First-principles data

Experiment gives MnTe (P63mc) an ionisation energy of 5 eV (film, UPS work function plus XPS valence-band maximum). We ran r2SCAN+rVV10 on a (100)-oriented rocksalt MnTe surface [Fm-3m, #225] (MnTe-terminated, with MnTe beneath, from the bulk band edges) and found that its ionization energy is 4.3 eV.
We ran DFT (r2SCAN) on a (010)-oriented Zr5Sb3 surface [Pnma, #62] (Sb-terminated, with Zr beneath) and found that its outer atoms move out from slab middle (Sb) is -0.13 Å.
When a selenium substitutional adjacent to a tellurium substitutional (SeSi–TeSi) in Si-I is calculated with hybrid DFT (HSE06), the net spin moment (charge +2) is 0 μB, the net spin moment (charge +1) is 1 μB and the net spin moment (charge 0) is 0 μB.
When carbon in an interstitial position (C(i)) in 2H-WS2 is calculated with r2SCAN+rVV10 with HSE06 band edges, the transition level above valence band (0/-1) is 0.63 eV, the transition level below conduction band (0/-1) is 0.95 eV, the transition level above valence band (-1/-2) is 1.19 eV and the transition level below conduction band (-1/-2) is 0.39 eV.
When the (10-14) surface of MgCdTeSe [R3m] (ending in Mg over Se, from the bulk band edges) is calculated with r2SCAN+rVV10, the electron affinity is 3.8 eV.
We ran r2SCAN with HSE06 band edges on Si on Ga's site in BaInGaF6 [P3m1] and found that its zero phonon line (hole capture at charge 0) is 3.89 eV, its relaxation energy (hole capture at charge 0) is 2.47 eV, its mean phonon energy (hole capture at charge 0) is 35 meV, its lower bound on the Huang Rhys factor (hole capture at charge 0) is 70.1, its classical barrier to nonradiative capture (hole capture at charge 0) is 0.20 eV and its emission peak if radiative (hole capture at charge 0) is 1.42 eV.
We ran DFT (r2SCAN) on a (110) slab of kusachiite (Bi2CuO4) (terminated by half a plane of Bi, with 2 O beneath) and found that its moment within spheres of topmost atoms (Cu) is 0.61 μB.
When interstitial platinum (Pt(i)) in Na2PtH6 [Fm-3m, #225] (atomic chemical potentials pinned by the products of host decomposition) is calculated with r2SCAN with HSE06 band edges, the formation energy with Fermi level at valence band top (charge +4) is -2.54 eV, the formation energy with Fermi level at valence band top (charge +3) is -3.54 eV, the formation energy with Fermi level at valence band top (charge +2) is -2.87 eV, the formation energy with Fermi level at valence band top (charge +1) is -0.90 eV, the formation energy with Fermi level at valence band top (charge 0) is 1.74 eV and the formation energy with Fermi level at valence band top (charge -1) is 5.73 eV.
We ran hybrid DFT (HSE06) on a (11-20)-oriented rhombohedral BaCN2 surface (terminated by 2 N, with Ba2C2 beneath, from the bulk band edges) and found that its electron affinity is 1.5 eV.
We ran r2SCAN with HSE06 band edges on Be on B's site in BiB2O4F [P32] (site 3a at 0.02 0.4 0.45) (remark: further charges may be stable) and found that its emission width at 300 K (electron capture at charge 0) is 0.76 eV.
We ran r2SCAN with HSE06 band edges on a magnesium monovacancy (VMg) in BiMg2O2(PO4) [Pnma, #62] (Wyckoff 4c, x = 0.41, y = 0.25, z = 0.8, in the chemical potential limit that most favors the defect) (remark: further charges may be stable) and found that its formation energy with Fermi level in mid gap is 1.65 eV.
We ran DFT (r2SCAN) on the (31-1) surface of Ag2TiO3 [C2/c] (ending in half a plane of O over half a plane of O and Ag) and found that its outer atoms move out from slab middle (O) is 0.03 Å.
We ran r2SCAN with HSE06 band edges on a barium monovacancy (VBa) in BaBi2B4O10 [P21/c, #14] (remark: further charges may be stable) and found that its zero phonon line (electron capture at charge -1) is 3.40 eV, its relaxation energy (electron capture at charge -1) is 1.15 eV, its mean phonon energy (electron capture at charge -1) is 94 meV, its classical barrier to nonradiative capture (electron capture at charge -1) is 1.10 eV, its emission peak if radiative (electron capture at charge -1) is 2.25 eV and its emission width at 300 K (electron capture at charge -1) is 0.80 eV.
When KZn4P3 [R-3m, #166] is calculated with r2SCAN with HSE06 band edges, the p type limit above valence band is -0.42 eV and the n type limit below conduction band is 0.38 eV.
We ran r2SCAN+rVV10 with HSE06 band edges on a strontium atom occupying a silver lattice site (SrAg) in Ag2BeSnSe4 [I-42m, #121] (growth conditions giving the lowest defect formation energy) (remark: further charges may be stable) and found that its formation energy with Fermi level at valence band top (charge +1) is 1.01 eV.
We ran r2SCAN+rVV10 on SrEuI2F2 [P4mm, #99] and found that its magnetisation is 0.52 T.
When S on Cd's site in CdZn2S3 [Cc] is calculated with hybrid DFT (HSE06), the transition level above valence band (+2/+1) is 0.00 eV, the transition level below conduction band (+2/+1) is 2.81 eV, the transition level above valence band (+1/0) is 0.72 eV, the transition level below conduction band (+1/0) is 2.10 eV, the transition level above valence band (0/-1) is 1.95 eV and the transition level below conduction band (0/-1) is 0.87 eV.
When a (001)-oriented Ba6Ge5N2 surface [Pmmn, #59] (terminated by 2 Ba, with BaGe2 beneath) is calculated with DFT (r2SCAN), the surface energy is 0.6 J/m2.
When a nitrogen atom occupying an oxygen lattice site (NO) in karrooite (MgTi2O5) [Cmcm, #63] (on the 8f position with (x, y, z) = (0, 0.31, 0.06)) is calculated with r2SCAN with HSE06 band edges, the emission width at 300 K (electron capture at charge 0) is 0.71 eV.
We ran hybrid DFT (HSE06) on a scandium atom occupying an aluminum lattice site adjacent to a nitrogen monovacancy (ScAl–VN) in w-AlN and found that its transition level above valence band (0/-1) is 4.24 eV, its transition level below conduction band (0/-1) is 1.36 eV, its transition level above valence band (-1/-2) is 5.12 eV and its transition level below conduction band (-1/-2) is 0.48 eV.
When interstitial Ru in ZrO2 [Pca21] is calculated with r2SCAN with HSE06 band edges (remark: further charges may be stable), the emission width at 300 K (hole capture at charge 0) is 0.62 eV.
We ran hybrid DFT (HSE06) on interstitial K in rutile SnO2 [P42/mnm] and found that its transition level below conduction band (+1/0) is 0.03 eV.
When the (001) surface of Y4TiO4Se4 [C2/m] (ending in Se over Ti, from the bulk band edges) is calculated with DFT (r2SCAN), the electron affinity is 5.5 eV.
We ran DFT (r2SCAN) on a (111)-oriented ZrCoBi surface [F-43m, #216] (Bi-terminated, with Co beneath and, on the other side, Zr-terminated, with Co beneath) and found that its mean surface energy is 1.69 J/m² and its mean tensile surface stress averaged over directions is 1.8 N/m.